{"compound": "Nb11Os", "space_group": "Immm", "method": "DFT (PBEsol)", "mean atomic volume [Å3/atom]": 17.1}
{"compound": "Rb2SBr4", "space_group": "I4/mmm", "method": "r²SCAN+SOC", "mean atomic volume [Å3/atom]": 37.8}
{"compound": "PdSe", "space_group": "P42/mmc", "system": "at 3 GPa", "method": "vdW-DF2", "mean atomic volume [Å3/atom]": 24.0, "lab value": "PdSe (P42/mbc) at ambient pressure: volume 19.50 Å³/atom (153 K, diffraction)"}
{"compound": "Sc3GaN4", "space_group": "Pmmm", "system": "+0.8% biaxial strain in the (010) plane", "method": "DFT (r2SCAN)", "mean atomic volume [Å3/atom]": 11.1}
{"compound": "trigonal Hf2SnS3Se3", "space_group": "P3m1, #156", "method": "rVV10", "mean atomic volume [Å3/atom]": 24.5}
{"compound": "orthorhombic TlPO4", "space_group": "Cmcm, #63", "method": "PET-OMAD-S (machine-learned potential)", "mean atomic volume [Å3/atom]": 13.2, "lab value": "volume 12.73 Å³/atom (diffraction)"}
{"compound": "monoclinic Sr2Al2O5", "space_group": "C2/m, #12", "method": "rigid-ion Morse (force field)", "mean atomic volume [Å3/atom]": 12.7}
{"compound": "Lu4Pt4AlGa", "space_group": "C2/m", "method": "DFT (PBEsol)", "mean atomic volume [Å3/atom]": 19.4}
{"compound": "HgGeSb2", "space_group": "R-3m", "method": "optB88-vdW", "mean atomic volume [Å3/atom]": 26.8}
{"compound": "PbAs2Te4", "space_group": "R-3m", "method": "DFT-LDA", "mean atomic volume [Å3/atom]": 28.1}
{"compound": "tetragonal LuScCu2O2Te2", "space_group": "P4mm, #99", "method": "SevenNet-l3i5 (machine-learned potential)", "mean atomic volume [Å3/atom]": 17.9}
{"compound": "monoclinic ordered Sr0.5Ca0.5S2", "space_group": "P2/c, #13", "method": "DFT (PBEsol)", "mean atomic volume [Å3/atom]": 23.7}
{"compound": "rhombohedral SrCaBiI", "space_group": "R3m, #160", "method": "LAK", "mean atomic volume [Å3/atom]": 40.1}
{"compound": "trigonal Sn3GeS2Se6", "space_group": "P3m1, #156", "system": "ε_biax = +1.6% in the (0001) plane", "method": "MACE-MPA-0+D3(BJ) (machine-learned potential)", "mean atomic volume [Å3/atom]": 24.3}
{"compound": "CaSnSeO6", "space_group": "P312", "method": "DFT (r2SCAN)", "mean atomic volume [Å3/atom]": 12.6}
{"compound": "rhombohedral Zr2InN", "space_group": "R-3m, #166", "method": "rVV10", "mean atomic volume [Å3/atom]": 18.0}